First-principles data

Compound, Symmetry, Method, Remark, Result, experiment
Ti₆CBi₂, #139, MACE-MPA-0 (machine-learned potential), doubtful: it relaxed to a cell whose proportions differ from the given one's by over 8%, C44 75.66 GPa; Voigt-Reuss-Hill Poisson ratio ν_VRH 0.357; polycrystalline longitudinal sound velocity 4.641 km s⁻¹; polycrystalline transverse sound velocity 2.186 km s⁻¹; Debye temperature (elastic) 285.6 K, -
Ti₃Ni₅, #123, SevenNet-l3i5 (machine-learned potential), -, C44 44.35 GPa; Voigt-Reuss-Hill Poisson ratio ν_VRH 0.391, -
BaSrSeTe, #160, PET-OMAD-S (machine-learned potential), -, C44 31.09 GPa; Voigt-Reuss-Hill Poisson ratio ν_VRH 0.247; polycrystalline longitudinal sound velocity 3.601 km s⁻¹; polycrystalline transverse sound velocity 2.088 km s⁻¹; Debye temperature (elastic) 209.9 K, -
CrMnAl₂, #99, PET-OMat-S (machine-learned potential), -, C44 164.6 GPa; Voigt-Reuss-Hill Poisson ratio ν_VRH 0.230; polycrystalline longitudinal sound velocity 7.753 km s⁻¹; polycrystalline transverse sound velocity 4.589 km s⁻¹; Debye temperature (elastic) 649.3 K, -
BaAgGaGe₂, #119, PET-MAD-S 1.6 (machine-learned potential), -, C44 33.88 GPa; Voigt-Reuss-Hill Poisson ratio ν_VRH 0.300; polycrystalline longitudinal sound velocity 3.643 km s⁻¹; polycrystalline transverse sound velocity 1.947 km s⁻¹; Debye temperature (elastic) 228.4 K, -
SrLa₂ZrO₆, #146, SevenNet-l3i5 (machine-learned potential), -, C44 41.92 GPa; highest Gamma-point phonon wavenumber of the calculated cell 585.4 cm⁻¹; Voigt-Reuss-Hill Poisson ratio ν_VRH 0.312; polycrystalline longitudinal sound velocity 5.351 km s⁻¹; polycrystalline transverse sound velocity 2.798 km s⁻¹; Debye temperature (elastic) 366.4 K, -
Sc2MnRh3, P-3m1, PET-OMat-S (machine-learned potential), -, C44 60.94 GPa; Voigt-Reuss-Hill Poisson ratio ν_VRH 0.295; polycrystalline longitudinal sound velocity 5.279 km s⁻¹; polycrystalline transverse sound velocity 2.846 km s⁻¹; Debye temperature (elastic) 376.1 K, -
Ti₂NiZn₅, #139, MACE-MPA-0 (machine-learned potential), -, C44 94.68 GPa; Voigt-Reuss-Hill Poisson ratio ν_VRH 0.317; polycrystalline longitudinal sound velocity 4.915 km s⁻¹; polycrystalline transverse sound velocity 2.544 km s⁻¹; Debye temperature (elastic) 348.7 K, -
Ni2Sn, P63/mmc, MACE-MPA-0 (machine-learned potential), -, C44 22.83 GPa; Voigt-Reuss-Hill Poisson ratio ν_VRH 0.396; polycrystalline longitudinal sound velocity 4.571 km s⁻¹; polycrystalline transverse sound velocity 1.896 km s⁻¹; Debye temperature (elastic) 265.1 K, -
RuCo5Ni, R3m, PET-OMat-S (machine-learned potential), -, C44 89.43 GPa; Voigt-Reuss-Hill Poisson ratio ν_VRH 0.265; polycrystalline longitudinal sound velocity 5.853 km s⁻¹; polycrystalline transverse sound velocity 3.308 km s⁻¹; Debye temperature (elastic) 486.3 K, -
Zr₃NiCu₂Al₃, #189, SevenNet-l3i5 (machine-learned potential), -, C44 48.90 GPa; Voigt-Reuss-Hill Poisson ratio ν_VRH 0.387; polycrystalline longitudinal sound velocity 5.087 km s⁻¹; polycrystalline transverse sound velocity 2.184 km s⁻¹; Debye temperature (elastic) 288.3 K, -
LiRuO3, R-3c, MACE-MPA-0 (machine-learned potential), -, C44 78.93 GPa; Voigt-Reuss-Hill Poisson ratio ν_VRH 0.311; polycrystalline longitudinal sound velocity 6.926 km s⁻¹; polycrystalline transverse sound velocity 3.624 km s⁻¹; Debye temperature (elastic) 559.3 K, -
AgAl₇, #166, MACE-MPA-0 (machine-learned potential), -, C44 27.75 GPa; Voigt-Reuss-Hill Poisson ratio ν_VRH 0.353; polycrystalline longitudinal sound velocity 5.727 km s⁻¹; polycrystalline transverse sound velocity 2.732 km s⁻¹; Debye temperature (elastic) 358.7 K, -
HgZn₃S₃Se, #156, PET-OMat-S (machine-learned potential), -, C44 22.75 GPa; Voigt-Reuss-Hill Poisson ratio ν_VRH 0.311, -
Nb₅Mn₄Ru, #123, MACE-MPA-0 (machine-learned potential), -, C44 63.07 GPa; Voigt-Reuss-Hill Poisson ratio ν_VRH 0.349; polycrystalline longitudinal sound velocity 6.073 km s⁻¹; polycrystalline transverse sound velocity 2.928 km s⁻¹; Debye temperature (elastic) 399.4 K, -
NaRhS₂, #164, PET-OMat-S (machine-learned potential), -, C44 24.79 GPa; Voigt-Reuss-Hill Poisson ratio ν_VRH 0.283; polycrystalline longitudinal sound velocity 5.121 km s⁻¹; polycrystalline transverse sound velocity 2.817 km s⁻¹; Debye temperature (elastic) 355.4 K, -
CdZn₃Se₃Te, #160, Stillinger-Weber (force field), -, C44 28.52 GPa; highest Gamma-point phonon wavenumber of the calculated cell 315.8 cm⁻¹; Voigt-Reuss-Hill Poisson ratio ν_VRH 0.297; polycrystalline longitudinal sound velocity 4.393 km s⁻¹; polycrystalline transverse sound velocity 2.362 km s⁻¹; Debye temperature (elastic) 267.0 K, -
Hf₂MoSi₂, #127, PET-OMat-S (machine-learned potential), -, C44 129.6 GPa; highest Gamma-point phonon wavenumber of the calculated cell 453.8 cm⁻¹; Voigt-Reuss-Hill Poisson ratio ν_VRH 0.228; polycrystalline longitudinal sound velocity 5.606 km s⁻¹; polycrystalline transverse sound velocity 3.328 km s⁻¹; Debye temperature (elastic) 428.9 K, -
NiCu₃Al₃, #160, SevenNet-0 (machine-learned potential), -, C44 40.16 GPa; Voigt-Reuss-Hill Poisson ratio ν_VRH 0.364; polycrystalline longitudinal sound velocity 5.073 km s⁻¹; polycrystalline transverse sound velocity 2.347 km s⁻¹; Debye temperature (elastic) 332.9 K, -
wurtzite ZnO, -, CHGNet 0.3.0 (machine-learned potential), -, C44 29.96 GPa; Voigt-Reuss-Hill Poisson ratio ν_VRH 0.378; polycrystalline longitudinal sound velocity 5.496 km s⁻¹; polycrystalline transverse sound velocity 2.435 km s⁻¹; Debye temperature (elastic) 353.5 K, "C44 = 42.47 GPa, Poisson's ratio = 0.353 (wurtzite, single crystal, average computed from measured stiffnesses), longitudinal speed of sound = 5.96 km/s (Voigt-Reuss-Hill average of measured elastic constants), transverse speed of sound = 2.72 km/s, Debye temperature = 414 K (calorimetric, T→0 limit from published cryogenic heat capacities)"
TiMo₂, #164, EAM (force field), -, C44 72.20 GPa; Voigt-Reuss-Hill Poisson ratio ν_VRH 0.292; polycrystalline longitudinal sound velocity 5.986 km s⁻¹; polycrystalline transverse sound velocity 3.242 km s⁻¹; Debye temperature (elastic) 424.6 K, -
NiAuSn₆, #148, PET-OMat-S (machine-learned potential), -, C44 20.82 GPa; Voigt-Reuss-Hill Poisson ratio ν_VRH 0.369; polycrystalline longitudinal sound velocity 3.119 km s⁻¹; polycrystalline transverse sound velocity 1.419 km s⁻¹; Debye temperature (elastic) 163.9 K, -
CsAcSSe, #160, MACE-MPA-0 (machine-learned potential), -, C44 3.15 GPa; Voigt-Reuss-Hill Poisson ratio ν_VRH 0.358; polycrystalline longitudinal sound velocity 2.618 km s⁻¹; polycrystalline transverse sound velocity 1.232 km s⁻¹; Debye temperature (elastic) 123.2 K, -
Fe₂PtB₂, #127, SevenNet-l3i5 (machine-learned potential), -, C44 87.40 GPa; Voigt-Reuss-Hill Poisson ratio ν_VRH 0.418; polycrystalline longitudinal sound velocity 5.620 km s⁻¹; polycrystalline transverse sound velocity 2.112 km s⁻¹; Debye temperature (elastic) 331.7 K, -
Sr₄CaCdN₂Bi₂, #123, DFT (r2SCAN), -, C44 44.72 GPa; Voigt-Reuss-Hill Poisson ratio ν_VRH 0.196; polycrystalline longitudinal sound velocity 4.204 km s⁻¹; polycrystalline transverse sound velocity 2.586 km s⁻¹; Debye temperature (elastic) 285.9 K, -
V4AuAsN2, P-6m2, PET-MAD-S 1.6 (machine-learned potential), -, C44 99.93 GPa; Voigt-Reuss-Hill Poisson ratio ν_VRH 0.329; polycrystalline longitudinal sound velocity 5.589 km s⁻¹; polycrystalline transverse sound velocity 2.824 km s⁻¹; Debye temperature (elastic) 412.1 K, -
chalcopyrite ZnSnAs₂, -, DFT-LDA, -, C44 42.92 GPa; Voigt-Reuss-Hill Poisson ratio ν_VRH 0.282; polycrystalline longitudinal sound velocity 4.383 km s⁻¹; polycrystalline transverse sound velocity 2.415 km s⁻¹; Debye temperature (elastic) 274.4 K, "transverse speed of sound = 2.49 km/s, Debye temperature = 271 K (from data near 4 K, thermal conductivity)"
In4P3Sb, R3m, PET-OMat-S (machine-learned potential), -, C44 12.22 GPa; Voigt-Reuss-Hill Poisson ratio ν_VRH 0.326; estimated Vickers hardness (empirical correlation) 2.952 GPa; polycrystalline longitudinal sound velocity 3.944 km s⁻¹; polycrystalline transverse sound velocity 2.005 km s⁻¹; Debye temperature (elastic) 218.3 K, -
V₄CrCo, #123, PET-OMat-S (machine-learned potential), -, C44 47.94 GPa; Voigt-Reuss-Hill Poisson ratio ν_VRH 0.371; polycrystalline longitudinal sound velocity 6.171 km s⁻¹; polycrystalline transverse sound velocity 2.794 km s⁻¹; Debye temperature (elastic) 403.7 K, -
SrCa₈Pd₆, #148, PET-OMat-S (machine-learned potential), -, C44 21.29 GPa; Voigt-Reuss-Hill Poisson ratio ν_VRH 0.325; polycrystalline longitudinal sound velocity 3.717 km s⁻¹; polycrystalline transverse sound velocity 1.893 km s⁻¹; Debye temperature (elastic) 209.8 K, -
Nb₂Mo₂O₁₁, #166, MACE-MPA-0+D3(BJ) (machine-learned potential), -, C44 21.29 GPa; Voigt-Reuss-Hill Poisson ratio ν_VRH 0.266, -
CrRh2, I41/amd, PET-OMat-S (machine-learned potential), -, C44 161.8 GPa; Voigt-Reuss-Hill Poisson ratio ν_VRH 0.239; polycrystalline longitudinal sound velocity 5.894 km s⁻¹; polycrystalline transverse sound velocity 3.450 km s⁻¹; Debye temperature (elastic) 477.9 K, -